Calculated properties

Formula	Symmetry	System	Functional	Remark	Result	experiment
ZnN4H8Br2	C2/m	(001)-plane biaxial strain: +2%, cell clamped out of plane	r²SCAN	-	energy relative to the unstrained cell 0.915 meV/atom; mean in-plane stress, positive in tension 0.961 GPa	-
CsGdGeS4	P2_12_12_1	-	PBE+U	-	largest spin moment on one atom 6.870 μB	-
BiSbTe3	-	2D slab, strained +0.75% along both in-plane axes	PBEsol	-	mean distance to the nearest neighbour 3.030 Å; height between the outermost atoms 7.406 Å; shortest distance from Sb to its first shell of neighbours 2.967 Å; longest distance from Sb to its first shell of neighbours 3.182 Å	-
ordered NiGe0.5Si0.5	Pmm2	-	PBE	-	energy of formation -0.26 eV per atom	-
hexagonal GeO2	-	at 3 gigapascals	HSE06@PBE	-	calculated smallest direct gap 5.408 eV	GeO2 (hexagonal, quartz type, P3121) at ambient pressure: band gap 6.6 eV
ordered Hf0.5Ti0.5N	Pmmn	ε_biax = -1.5% in the (001) plane	PET-OMAD-S (machine-learned potential)	-	volume 10.2 Å³ per atom	-
LiBiTi2O6	R3	ε_biax = -1% in the (0001) plane	r²SCAN	-	strain normal to the (0001) plane 0.519 %	-
ordered Mo0.75W0.25S2	Imm2	ε_biax = +0.5% in the (010) plane	LDA	-	volume 17.0 Å³ per atom	-
cubic perovskite CaSnO3	Pm-3m	-	PBEsol	without LO-TO splitting	top optical phonon 741 cm⁻¹	-
Pa3Sb4	I-43d	ε_[110] = +0.5%, uniaxial	MACE-MPA-0 (machine-learned potential)	-	energy relative to the unstrained cell 0.207 meV/atom; uniaxial stress, positive in tension 0.493 GPa	-
NaO	Immm	-	PBE	-	hole mass (harmonic mean over directions) 2.901 m_e	-
In2GaAlS6	R3	at 4 gigapascals	PW91	-	calculated smallest direct gap 1.093 eV	-
MgSnN2	P3m1	same cell size and shape as MgGeN2	PBEsol	-	mean distance to the nearest neighbour 1.954 Å; mean distance from the Sn site to its 4 nearest neighbours 2.011 Å	-
CoNiTi2O6	R3	ε_[0001] = +1.5%, uniaxial	PBE	-	largest spin moment on one atom 2.428 μB	-
ScAu2	P6/mmm	at 3 gigapascals	PBEsol	-	volume 18.0 Å³ per atom	-
Al2O3	R-3	ε_biax = +1.6% in the (0001) plane	PBE0@PBE	-	calculated smallest direct gap 7.900 eV	unstrained Al2O3 (α, R-3c): band gap 8.8 eV (300 K)
Ga2Al2B3As7	I-4m2	at 2.5 gigapascals	PBEsol	-	lattice constant a 3.664 Å; lattice constant c 37.78 Å; density 4.912 g/cm³; mean distance to the nearest neighbour 2.229 Å; shortest distance from Al to its first shell of neighbours 2.376 Å; longest distance from Al to its first shell of neighbours 2.396 Å	-
Mn2CoAuP2	Pmn21	-	PW91	doubtful: it includes the strain energy of another functional's geometry	energy of formation -0.08 eV per atom	-
rutile-type SiO2	-	ε_[110] = -1.2%, uniaxial	PBEsol	-	lattice constant a 4.167 Å; lattice constant c 2.693 Å; density 4.268 g/cm³; mean distance to the nearest neighbour 1.769 Å; shortest distance from Si to its first shell of neighbours 1.765 Å; longest distance from Si to its first shell of neighbours 1.810 Å	unstrained SiO2 (stishovite, P42/mnm): a = 4.18, c = 2.66 Å (298 K), density 4.28 g/cm³ (calculated from X-ray cell)
AgMnF3	Pm-3m	-	MACE-MPA-0 (machine-learned potential)	not the ground state	bulk modulus 75 GPa	-
Hf3TiN4	R-3m	-	LAK	-	density of states within about 0.2 eV of the Fermi level 0.300 states/eV per atom	-
W3MoO12	P4	-	PBE0@PBE	-	calculated band gap 3.03 eV	-
antifluorite Li2Te	Fm-3m	-	r²SCAN	-	volume 23.0 Å³ per atom	volume 22.93 Å³/atom (diffraction)
W2MoO9	Cmmm	ε_biax = +2% in the (001) plane	WC	doubtful: the gap is so narrow that the bands may be crossed or inverted	calculated band gap 0.12 eV	-